First-principles data

ordered Pt5Si0.5Ge0.5 (P-1) | DFT-r2SCAN | volume 15.4 Å³/atom
Sr3Ca3SnS8 (R-3m) | DFT-r2SCAN | mean electron effective mass 0.38 m_e
ordered AlSb0.5As0.5 (P4/mmm), -1.2% uniaxial strain along [110] | DFT-PBEsol | volume 20.6 Å³/atom
Ru5W (P-62m) | RPA@r2SCAN | formation energy -0.04 eV/atom
MnSn (P213), on the lattice of MnGe | DFT (LDA) | net magnetic moment 1.01 μB/atom
1T-palladium diselenide, +2% uniaxial strain along [0001], other dimensions held | DFT-HSE06 | density of states within about 0.2 eV of the Fermi level 0.284 states/eV per atom | mean Fermi velocity 4.855 10⁵ m/s | energy relative to the unstrained cell 0.251 meV/atom | uniaxial stress, positive in tension 0.315 GPa
Al2AsIn3N4 (R3m), -3% biaxial strain in the (10-10) plane | DFT-PBEsol | lattice constant c 42.47 Å | density 5.828 g/cm³ | mean distance to the nearest neighbour 2.021 Å | shortest distance from In to its first shell of neighbours 2.110 Å | longest distance from In to its first shell of neighbours 2.156 Å | strain normal to the (10-10) plane 3.069 %
hcp Ba (P63/mmc), started as hcp | PET-OMAD-S (machine-learned potential) | volume 58.3 Å³/atom; vs experimental value: Ba (Im-3m): volume 63.44 Å³/atom (300 K, diffraction)
Al2Mg2S2Se3 (P-3m1) | rVV10 | elastic constant C13 16.58 GPa | elastic constant C33 61.82 GPa | elastic constant C44 12.76 GPa | Poisson's ratio (Hill average) 0.277
L21 Co2ScSn | DFT-r2SCAN (remark: without LO-TO splitting) | highest zone-center phonon frequency 264 cm-1
ZrScAu2 (P4mm) | MACE-MPA-0 (machine-learned potential) | highest zone-centre vibration of the computed cell 195.6 cm⁻¹
Mo2TaW3 (P4/mmm), on the lattice of TaNb2W3 | DFT-HSE06 | density of states within about 0.2 eV of the Fermi level 0.331 states/eV per atom
Al3PtRhRu (Amm2), -1.5% biaxial strain in the (001) plane | DFT-r2SCAN | longest distance from Rh to its first shell of neighbours 3.038 Å | strain normal to the (001) plane 1.212 %
CoPt3O6 (Cmmm), at 2 GPa | DFT-PBEsol (remark: not the ground state) | largest spin moment on one atom 2.534 μB
Mg2Te3Zn (P-3m1) | SCAN (remark: doubtful: it includes the strain energy of another functional's geometry) | formation energy -0.62 eV/atom
Sc8CuRuRh2 (I4/mmm) | SOGGA11 | density of states within about 0.4 eV of the Fermi level 1.053 states/eV per atom